{"compound": "RbCsZnO₂", "space_group": "I4mm", "method": "PBEsol", "electron effective mass [m_e]": 0.52}
{"compound": "K2ThCl4IBr", "space_group": "Cm", "method": "r²SCAN", "computed band gap [eV]": 4.4}
{"compound": "CdI2-type palladium ditelluride", "system": "-1% uniaxial strain parallel to [112̄0]", "method": "rSCAN", "computed band gap [eV]": 0.0, "measured": "unstrained PdTe2 (P-3m1): band gap = 0 eV (a metal, no gap)"}
{"compound": "SiO₂ (silica)", "space_group": "Cc", "system": "(010) in-plane biaxial strain of +0.8%", "method": "PBEsol", "lowest optical phonon at the zone centre (negative if imaginary) [cm⁻¹]": 29.54, "mean electronic relative permittivity": 2.204, "long-wavelength refractive index (mean over directions)": 1.484, "measured": "unstrained SiO2 (amorphous): electronic permittivity = 2.25; unstrained SiO2 (tridymite, Cc): refractive index = 1.47 (at 589 nm, average over directions)"}
{"compound": "Sn₃P₄", "space_group": "P4̄3m", "method": "HSE06", "computed smallest direct gap [eV]": 1.569}
{"compound": "Ni2AuZn3", "space_group": "P4/mmm", "method": "PBEsol", "density of states within about 0.2 eV of the Fermi level [states/eV per atom]": 0.389, "shear modulus (Hill average) [GPa]": 44.23, "Young's modulus (Hill average) [GPa]": 121.4, "elastic constant C11 [GPa]": 227.1, "elastic constant C12 [GPa]": 114.8, "elastic constant C13 [GPa]": 144.5}
{"compound": "rock salt indium phosphide", "space_group": "Fm3̄m", "system": "(110) in-plane biaxial strain of +1%", "method": "HSE06", "computed band gap [eV]": 0.0, "measured": "unstrained InP (zincblende, F-43m): band gap = 1.34 eV (300 K, direct)"}
{"compound": "LaIr₅Al₂", "space_group": "I4/mmm", "method": "PBEsol", "density of states within about 0.2 eV of the Fermi level [states/eV per atom]": 0.520, "shear modulus (Hill average) [GPa]": 111.3, "Young's modulus (Hill average) [GPa]": 285.2, "elastic constant C11 [GPa]": 351.3, "elastic constant C12 [GPa]": 143.8, "elastic constant C13 [GPa]": 156.6}
{"compound": "Pb₄CdSTe₄", "space_group": "R3̄m", "system": "(0001) plane strained biaxially by +1.6%, remaining dimensions unchanged", "method": "PET-OMAD-S (machine-learned potential)", "remark": "without LO-TO splitting", "highest zone-center phonon [cm-1]": 170}
{"compound": "AuSi₂P₃", "space_group": "Imm2", "method": "r²SCAN", "remark": "without LO-TO splitting", "highest zone-center phonon [cm-1]": 524}
{"compound": "B₂NP", "space_group": "P4̄m2", "system": "at 4 gigapascals", "method": "optB86b-vdW", "volume [Å³/atom]": 9}
{"compound": "MoNi", "space_group": "P4/mmm", "system": "in the unit cell of MoIr", "method": "HISS", "computed band gap [eV]": 0.0}